First-principles data

At the HISS+SOC level, CuGe$_2$La$_2$Ni (P$\bar{6}$m2) shows a calculated band-gap energy of 0.00 eV.
At the DFT (PBEsol) level, Au$_2$InZr (Pmmm) shows a volume per atom of 19.3 Å³/atom. As measured, Au2InZr (Fm-3m) has a volume of 19.05 Å³/atom (diffraction).
At the rev-vdW-DF2 level, GeLa$_4$Ru$_4$Si$_3$ (I4mm) (at 0.5 gigapascals) shows a density of states N(E) averaged over approximately E$_F$ ± 0.4 eV of 0.682 states/eV per atom.
According to DFT-LDA, C$_2$MgSSc$_4$ (P$\bar{6}$m2) has a density of states N(E) averaged over approximately E$_F$ ± 0.2 eV of 0.571 states/eV per atom.
According to TM, TaPd2 (I4/mmm) has a density of states N(E) averaged over approximately E$_F$ ± 0.2 eV of 0.523 states/eV per atom and a ⟨v$_F$⟩ of 3.965 10⁵ m/s.
At the r2SCAN meta-GGA level, HfZr2O6 (Cm) shows a lowest optical phonon frequency at Γ (imaginary shown as negative) of 102.7 cm^-1, a relative permittivity ε$_r$ (electronic contribution, averaged over directions) of 4.217 and a directionally averaged long-wavelength refractive index of 2.053.
At the DFT (PBEsol) level, Ga$_6$InP$_7$ (R3m) (under biaxial strain of -1% in the (0001) plane) shows a volume per atom of 20.5 Å³/atom.
According to rSCAN, As$_4$BeMgSi$_2$ (I$\bar{4}$) has a CBM effective mass of 0.38 m0.
At the HSE06 hybrid DFT level, WGe2 (I4/mmm) (+1% uniaxial strain along [110], other dimensions held) shows a density of states N(E) averaged over approximately E$_F$ ± 0.2 eV of 0.105 states/eV per atom, a strain energy E$_s$ of 1.919 meV per atom and a longitudinal stress in uniaxial tension (+) or compression (−) of 4.162 GPa.
According to HSE06 hybrid DFT, FePt (P4/nmm) (remark: doubtful: it relaxed to a cell whose proportions differ from the given one's by over 8%) has a net spin moment of 1.83 Bohr magnetons per atom. Measurements on FePt (L1_0, P4/mmm) find a saturation moment per atom of 1.7 μB (approximate value, magnetometry).
According to BLYP, As$_5$Ga$_6$InSb$_2$ (Imm2) (at 3 gigapascals) has a calculated band-gap energy of 0.00 eV.
According to DFT-LDA, Ag$_2$BaMg (R$\bar{3}$m) has a ΔH$_f$ of -0.25 eV atom⁻¹.